Simulation summary

As measured, Nb5Ge3 (I4/mcm) has a band gap of 0 eV (a metal, no gap). Calculations on Nb5Ge3 (I4/mcm) with r2SCAN yield a calculated band gap of 0.00 eV.

With rev-vdW-DF2, we obtain for Ne63Cl (Fm-3m) a calculated band gap of 0.00 eV.

In experiments on AlP (F-43m), the band gap is 2.45 eV (zincblende, 298 K, indirect). Calculations on zinc-blende AlP (F-43m) with r²SCAN+rVV10 yield a calculated band gap of 1.87 eV.

With HSE06, we obtain for ordered Sr0.75Ca0.25O (Pm-3m) a calculated band gap of 4.86 eV.

With DD-RSH-CAM with spin-orbit coupling, we obtain for AgZn2GaO4 (I-42m) a calculated band gap of 2.67 eV.

With r²SCAN+D4, we obtain for ZrTa2Se6 (C2/m) a calculated band gap of 0.00 eV.

With HSE06, we obtain for GeSb4Se8 (F-43m) a calculated band gap of 0.88 eV.

With HSE06, we obtain for AgCu2SbSe4 (I-42m) a calculated band gap of 0.28 eV.

With HSE06+D3, we obtain for Yb3Al5O12 (Ia-3d) a calculated band gap of 5.18 eV.

As measured, PdSeO3 (P21/m) has an optical gap of 2.71 eV (nanostructure, 2 layers, UV-vis absorption). Calculations on PdSeO3 (P21/m) with HSE06 yield a calculated band gap of 2.77 eV.

Calculations on Ag2ZnGeTe4 (I-4) (start: HSE06) with GW (G0W0 from HSE06) yield a calculated band gap of 1.16 eV.

Calculations on InV3O9 (C2/c) with r²SCAN+U yield a calculated band gap of 3.10 eV.

Calculations on Zr2MoSi2 (P4/mbm) with r2SCAN yield a calculated band gap of 0.00 eV.

With HSE06+D3, we obtain for K3BiTe3 (P213) a calculated band gap of 2.14 eV.

With r2SCAN, we obtain for pyrochlore Cd2Nb2O7 a calculated band gap of 2.57 eV.

Calculations on Y8Sc18GaN27 (P3m1) with r²SCANh yield a calculated band gap of 1.09 eV.

Experimentally, ZnSnO3 (R-3) has an optical gap of 3.7 eV (at an unstated temperature, by optical absorption). Calculations on ilmenite-type ZnSnO3 with DD-RSH-CAM with spin-orbit coupling yield a calculated band gap of 4.63 eV.

With G0W0 with spin-orbit coupling, we obtain for SrSnS3 (Pnma) a calculated band gap of 1.83 eV.

In experiments on Sr2YNbO6 (P21/c), the band gap is 3.9 eV (powder, diffuse reflectance). Calculations on monoclinic double perovskite Sr2YNbO6 with r2SCAN yield a calculated band gap of 3.84 eV.

With DD-RSH-CAM with spin-orbit coupling, we obtain for KAg2SbS4 (I-42m) a calculated band gap of 1.86 eV.

Calculations on HgCd2Te3 (I-4m2) with r²SCAN+rVV10 yield a calculated band gap of 0.57 eV.

With r2SCAN, we obtain for CaB4 (P4/mbm) a calculated band gap of 0.00 eV.

With G0W0 with spin-orbit coupling, we obtain for ZnTiN2 (Pna21) a calculated band gap of 3.61 eV.

With HSE06, we obtain for ordered Ba0.75Sr0.25MoO4 (P1) a calculated band gap of 5.64 eV.